First-principles data

Crystal, Space group, System, Method, Bulk elastic modulus [GPa], experiment
NbP (niobium monophosphide), No. 109, -, PBEsol, 203, bulk modulus = 207 GPa (synchrotron XRD in a diamond anvil cell)
MgSiAs2, P3m1, -, PET-OMAD-S (machine-learned potential), 51, -
RuRhAl2, No. 225, -, r2SCAN, 220, -
GaSb (gallium(III) antimonide), No. 216, with the lattice vectors of InSb, PET-OMAD-S (machine-learned potential), 23, "unstrained GaSb (zincblende, F-43m): bulk modulus = 56.3 GPa"
AgZnAs, No. 216, -, SevenNet-l3i5 (machine-learned potential), 67, -
zincblende magnesium selenide, -, -, PET-MAD-S 1.6 (machine-learned potential), 47, "MgSe (Fm-3m): bulk modulus = 62.8 GPa (powder, energy-dispersive X-ray diffraction under pressure)"
Ba2GaSbS6, No. 225, -, PET-OMat-S (machine-learned potential), 56, -
PdCo2Pt3Ni2, No. 99, -, MACE-MPA-0 (machine-learned potential), 213, -
cubic germanium(II) telluride, -, -, PBEsol, 58, GeTe (R3m): bulk modulus = 49.9 GPa
Li2ClBr, No. 166, -, PBEsol, 31, -
wurtzite aluminium antimonide, -, -, PBE, 50, "AlSb (zincblende, F-43m): bulk modulus = 58.2 GPa"
Nb2WMoS8, No. 25, -, PBE+D3(BJ), 57, -
Co2NiCu, No. 44, -, MACE-MPA-0 (machine-learned potential), 180, -
beta1-Cu3Al, -, -, LDA, 164, -
MgCdSn2O6, No. 146, -, PBEsol, 145, -
cubic thallium monoiodide, -, -, LDA, 28, TlI (Cmcm): bulk modulus = 17.1 GPa